First-principles data

HSE predicts that CuBe2AlSe4 in I-4 has a calculated energy band gap of 3.02 eV. r²SCAN predicts that PtRuO<sub>4</sub> in Cmmm, orthorhombic has a density of 9.30 g/cm^3, a cohesive energy of 4.81 eV per atom and a N(E<sub>F</sub>) of 0.056 per eV per atom. GGA-PBE gives MnHf<sub>2</sub>O<sub>5</sub> in Cmcm, orthorhombic a total magnetic moment per atom of 0.00 Bohr magnetons per atom. r²SCAN gives LiLa<sub>2</sub>BiO<sub>6</sub> in P2<sub>1</sub>/c, monoclinic a total magnetic moment per atom of 0.00 Bohr magnetons per atom. r²SCAN+rVV10 gives Hf<sub>2</sub>O<sub>3</sub>Se in P2<sub>1</sub>, monoclinic a total magnetic moment per atom of 0.00 Bohr magnetons per atom. r²SCAN+rVV10 gives Zn<sub>2</sub>(OH)<sub>4</sub>·5H<sub>2</sub>O in C2, monoclinic a total magnetic moment per atom of 0.00 Bohr magnetons per atom. r²SCAN gives cryolite-type sodium hexafluoroscandate an incompressibility of 49 GPa. Experiment gives Na3ScF6 (P21/c) a bulk modulus of 46 GPa (single crystal, high-pressure single-crystal X-ray diffraction). GGA-PBE predicts that Pr<sub>2</sub>Cr<sub>2</sub>Si<sub>4</sub>C in Cmmm, orthorhombic (ISPIN = 1) has a heat of formation of -0.47 eV per atom. LAK gives K<sub>2</sub>P<sub>3</sub> in Fmmm, orthorhombic an atomic volume of 28.6 Å³/atom. GGA-PBE gives sodium zinc orthosilicate (Na<sub>2</sub>ZnSiO<sub>4</sub>) in Pc, monoclinic an atomic volume of 13.0 Å³/atom. Measurements on Na2ZnSiO4 (Pc) find a volume of 12.51 Å³/atom (diffraction). r²SCAN+U gives LiFeTiO4 in Cm a heat of formation of -2.46 eV per atom. the free ion's multiplets gives Sm<sub>2</sub>Mg<sub>3</sub>Tl in R-3m, rhombohedral an effective paramagnetic moment μ<sub>eff</sub> of the isolated f-electron ion at 300 K of 1.6 μ_B. r²SCAN predicts that LuC8 in P6/mmm has a density of 5.02 g/cm^3, a decomposition energy (negative if stable) of 199 meV atom⁻¹, a cohesive energy of 7.19 eV per atom and a N(E<sub>F</sub>) of 0.16 per eV per atom. r²SCAN+rVV10 gives AgBiCl6 in R-3 a calculated energy band gap of 0.00 eV. HSE predicts that calcium strontium orthosilicate (SrCaSiO<sub>4</sub>) in P2<sub>1</sub>/c, monoclinic has a total magnetic moment per atom of 0.00 Bohr magnetons per atom. r²SCAN0 gives BeSiO<sub>3</sub> in Ama2, orthorhombic a calculated energy band gap of 8.07 eV. an independent-particle absorption spectrum (r²SCAN+D3, shifted to HSE06's gap) predicts that HfTi<sub>2</sub>N<sub>3</sub>Br<sub>3</sub> in Pmmn, orthorhombic (gap: HSE06, wavelength: 589, thickness: 500) has a calculated absorption onset relative to the band gap of 0.04 eV, a spread in the absorption edge across light polarizations of 1.79 eV, an abs. coeff. (589 nm) of 4.95 per μm and a theoretical maximum solar cell efficiency for a film 500 nm thick of 28.8 %. r²SCAN predicts that PtSnS in Pca2<sub>1</sub>, orthorhombic has an incompressibility of 126 GPa. r²SCAN predicts that Hf<sub>2</sub>Zr in P-62m, hexagonal has a total magnetic moment per atom of 0.00 Bohr magnetons per atom. HSEsol gives AgSi<sub>2</sub>BP<sub>4</sub> in I-4, tetragonal an atomic volume of 16.8 Å³/atom. r²SCAN predicts that TiVC<sub>2</sub> in I4<sub>1</sub>/amd, tetragonal has a density of 5.38 g/cm^3, a decomposition energy (negative if stable) of 38 meV atom⁻¹, a cohesive energy of 6.90 eV per atom and a N(E<sub>F</sub>) of 0.31 per eV per atom. HSE gives Li<sub>2</sub>CaSi in P6<sub>3</sub>/mmc, hexagonal a calculated energy band gap of 0.42 eV. r²SCAN gives ScPt<sub>2</sub>Si<sub>2</sub> in P4/nmm, tetragonal an incompressibility of 175 GPa. HSE gives LiZnP in F-43m a calculated energy band gap of 1.91 eV. Experimentally, LiZnP (F-43m) has a band gap of 2.04 eV (half-Heusler). r²SCAN+U predicts that FeSi<sub>2</sub>O<sub>5</sub>(OH) in C2, monoclinic (remark: the magnetic order is undecided) has a largest atomic magnetic moment of 4.06 μ_B, a saturation magnetization of 0.51 T and an energy of the lowest non-ferromagnetic order relative to the ferromagnetic state of 0.0 meV per magnetic atom. GGA-PBE predicts that YNi<sub>5</sub> in F-43m, cubic has a calculated energy band gap of 0.00 eV. Measurements on YNi5 (Haucke compound, P6/mmm) find a band gap of 0 eV (a metal, no gap). r²SCAN predicts that Na2FeAgAs2 in P-4m2 has a heat of formation of -0.33 eV per atom. GGA-PBE gives Na<sub>2</sub>Cu<sub>2</sub>TiS<sub>4</sub> in Cm, monoclinic a total magnetic moment per atom of 0.00 Bohr magnetons per atom. r²SCAN gives PtCu<sub>2</sub>Au<sub>2</sub> in I4/mmm, tetragonal a density of 16.20 g/cm^3, a decomposition energy (negative if stable) of -9 meV atom⁻¹, a cohesive energy of 4.17 eV per atom and a N(E<sub>F</sub>) of 0.32 per eV per atom. r²SCAN+rVV10 predicts that K3Ni4O8 in R-3m (remark: the magnetic order is undecided) has a total magnetic moment per atom of 0.20 Bohr magnetons per atom. r²SCAN+U gives LiTl<sub>2</sub>CrCl<sub>6</sub> in P-3m1, trigonal an atomic volume of 25.0 Å³/atom. r²SCAN predicts that CrAl<sub>2</sub> in I4/mmm, tetragonal (ISPIN = 1) has a heat of formation of 0.09 eV per atom.